{"formula": "ordered In0.8Ga0.2Sb(100)", "sg": "#119", "case": "film thickness 9.3 Å", "xc": "GGA-PBE", "surface energy per unit area [J m⁻²]": 0.36}
{"formula": "SrPtSi", "sg": "P213", "case": "(001) surface, 13.1 Å film", "xc": "GGA-PBE", "calculated energy gap [eV]": 0.00}
{"formula": "LaNi2SnSi", "sg": "I4mm", "xc": "r²SCAN", "density of states N(E) averaged over approximately E_F ± 0.2 eV [states/eV per atom]": 0.719}
{"formula": "beta-N4Si3", "case": "neutral vacant N site (site 1 of 2), 28-atom supercell", "xc": "HSE", "remark": "doubtful", "calculated max. energy gap near E_F [eV]": 2.987, "total spin magnetic moment of the cell [Bohr magnetons]": 1, "lab value": "undoped N4Si3 (amorphous): band gap = 5.0 eV (approximate value)"}
{"formula": "ordered Sc0.6In0.4N", "sg": "#71", "case": "neutral Sc antisite on the In site, 30-atom supercell", "xc": "B3LYP+D3(BJ)", "calculated max. energy gap near E_F [eV]": 2.686, "calculated HOMO-LUMO energy gap ΔE_HL [eV]": 2.686}
{"formula": "BiS2", "sg": "C2/m", "case": "(001) surface, 4.4 Å film", "xc": "WC", "remark": "doubtful: it includes the strain energy of another functional's geometry", "surface energy per unit area [J m⁻²]": 0.23}
{"formula": "Sb2Se3", "sg": "#62", "case": "sheet, 2 monolayers", "xc": "PBE+D3(BJ)", "cleavage energy E_cl [J m⁻²]": 0.55}
{"formula": "AuO2(001)", "sg": "#141", "case": "film thickness 9.5 Å", "xc": "GGA-PBEsol", "mean NN distance [Å]": 2.065, "film thickness (nucleus to nucleus) [Å]": 8.148, "closest atom–atom distance [Å]": 2.008}
{"formula": "ordered Mg0.5Zn0.5Se", "sg": "#160", "xc": "PBEsol+D3", "calculated energy gap [eV]": 1.81}
{"formula": "CuPt-ordered GaP0.5As0.5(11-20)", "sg": "#160", "case": "film thickness 3.9 Å", "xc": "GGA-PBEsol", "electron affinity [eV]": 3.76}
{"formula": "CoNiPt", "sg": "#10", "xc": "GGA-PBE", "closest atom–atom distance [Å]": 2.531}
{"formula": "ordered PtGe0.5Si0.5", "sg": "#99", "case": "neutral Si antisite on the Ge site, 32-atom supercell", "xc": "RPBE", "density of states N(E) averaged over approximately E_F ± 0.4 eV [states/eV per atom]": 0.187}
{"formula": "GeZr(100)", "sg": "#62", "case": "film thickness 14.2 Å", "xc": "GGA-PBE", "mean NN distance [Å]": 2.692, "film thickness (nucleus to nucleus) [Å]": 12.42, "closest atom–atom distance [Å]": 2.630}
{"formula": "anatase O2Ti", "sg": "#141", "case": "F-for-O substitution, +2.4% biaxial strain in the (001) plane, 1/20 doping", "xc": "GGA-PBEsol", "remark": "doubtful: it includes the strain energy of another functional's geometry", "ΔE_sub [eV]": -0.58}
{"formula": "TcNi", "sg": "P4/mmm", "xc": "r²SCAN", "atomic volume [Å3/atom]": 12.3}
{"formula": "24R-SiC", "sg": "R3m", "case": "As substituting for C (site 3 of 8), 12.5% As", "xc": "RPBE", "remark": "doubtful", "total spin magnetic moment of the cell [Bohr magnetons]": 0.159, "maximum site-projected spin moment [Bohr magnetons]": 0.046}
{"formula": "ordered Cd0.5Zn0.5Se(010)", "sg": "#26", "case": "film thickness 21.6 Å", "xc": "PET-OMat-S+D3(BJ) (machine-learned potential)", "surface energy per unit area [J m⁻²]": 0.46}
{"formula": "CrO4V-III", "xc": "r²SCAN", "remark": "doubtful: it includes the strain energy of another functional's geometry", "E_form [eV per atom]": -2.50}
{"formula": "C14 Al2Hf", "sg": "#194", "case": "Sc-for-Hf substitution, 1-in-12 replacement", "xc": "PET-MAD-S 1.6 (machine-learned potential)", "ΔE_sub [eV]": 0.10}
{"formula": "CsCl-type AlCo(110)", "case": "film thickness 12.0 Å", "xc": "GGA-PBEsol", "density of states N(E) averaged over approximately E_F ± 0.2 eV [states/eV per atom]": 0.518}
{"formula": "ordered MoS1.25Te0.5Se0.25", "sg": "#6", "xc": "PET-MAD-S 1.6+D3(BJ) (machine-learned potential)", "atomic volume [Å3/atom]": 20.0}
{"formula": "CGeSn2", "sg": "#115", "case": "Sb-for-Ge substitution, 1-in-8 replacement", "xc": "PBE+D3", "remark": "doubtful: it includes the strain energy of another functional's geometry", "ΔE_sub [eV]": 0.42}
{"formula": "diamond cubic Si", "sg": "Fd-3m", "case": "(111) surface, 12.6 Å film, hydrogen-capped", "xc": "GGA-PBE", "calculated smallest direct gap [eV]": 1.670, "lab value": "bulk Si (Fd-3m): smallest direct gap = 3.4 eV (300 K)"}
{"formula": "ordered InTe0.5S0.5", "case": "sheet", "xc": "GGA-PBE", "remark": "doubtful: it includes the strain energy of another functional's geometry", "mixing enthalpy ΔH_mix with respect to InS and InTe in the same 2D structure [meV/atom]": 5.056}
{"formula": "ordered Sb2Se0.5Te2.5", "sg": "#12", "case": "sheet, 2 monolayers", "xc": "HSEsol", "ionization potential (IP) [eV]": 4.98}
{"formula": "O2STeZr2", "sg": "#4", "xc": "HSE06+D3(BJ)", "calculated max. energy gap near E_F [eV]": 2.476, "calculated HOMO-LUMO energy gap ΔE_HL [eV]": 2.476}
{"formula": "zinc-blende GaP", "sg": "F-43m", "case": "(110) surface, 5.8 Å film", "xc": "GGA-PBE", "ionization potential (IP) [eV]": 5.44, "lab value": "ionisation energy = 6.01 eV ((110) face)"}
{"formula": "Sb2Se2Te", "sg": "#160", "case": "neutral vacant Te site, referenced to the elemental phases, 35 atoms per supercell, biaxial ε_∥ = +2% in (0001)", "xc": "PBE+D3(BJ)", "remark": "doubtful", "energy of formation [eV]": 1.62}
{"formula": "ordered In0.5Ga0.5Se0.75Te0.25", "sg": "#156", "xc": "RPBE", "calculated HOMO-LUMO energy gap ΔE_HL [eV]": 0.000}
{"formula": "Al2Ru(110)", "sg": "#225", "case": "film thickness 10.2 Å", "xc": "DFT-LDA", "WF [eV]": 4.67}
{"formula": "Ge5Si3", "sg": "P3m1", "xc": "GGA-PBE", "calculated max. energy gap near E_F [eV]": 0.330, "calculated HOMO-LUMO energy gap ΔE_HL [eV]": 0.330}
{"formula": "monoclinic Co3Se4(001)", "case": "film thickness 10.7 Å", "xc": "GGA-PBE", "mean NN distance [Å]": 2.312, "film thickness (nucleus to nucleus) [Å]": 10.04, "closest atom–atom distance [Å]": 2.239}